Formula & Space group & System & Method & Result & experimental value \\
\hline
Mn3NiN & No. 221 & uniaxially strained by +1.5% along [001], zero transverse strain & PBEsol & magnetic moment 1.48 μB per atom & - \\
TaSnS2 & No. 194 & - & r²SCAN & volume 21.0 Å³ per atom & volume 20.49 Å³/atom (diffraction) \\